Ti2CoVSi2 (space group R3m)
functional: DFT-r2SCAN
atomic volume: 14.3 Å³ per atom

Zr2Ir2Zn (space group P4/mbm)
functional: DFT-PBEsol
atomic volume: 17.8 Å³ per atom

α-SrSiO3 (space group C2/c), -1% biaxial strain in the (010) plane
functional: rigid-ion Morse (force field)
atomic volume: 15.3 Å³ per atom
measured: unstrained SrSiO3 (C2/c): volume = 14.92 Å³/atom (293 K, diffraction)

TaC (space group P-62m)
functional: AM05
atomic volume: 11.8 Å³ per atom
measured: TaC (Fm-3m): volume = 11.04 Å³/atom (diffraction)

Co2Ni3Cu2Al7 (space group Amm2), -1% (010) biaxial strain
functional: DFT-r2SCAN
atomic volume: 11.7 Å³ per atom

BSe (space group R-3m), at 2 GPa
functional: rev-vdW-DF2
atomic volume: 15.5 Å³ per atom

Au2AgIn (space group I4/mmm)
functional: MS1
atomic volume: 17.8 Å³ per atom

FePb2C6P6 (space group P-3)
functional: r²SCAN+rVV10
atomic volume: 22.3 Å³ per atom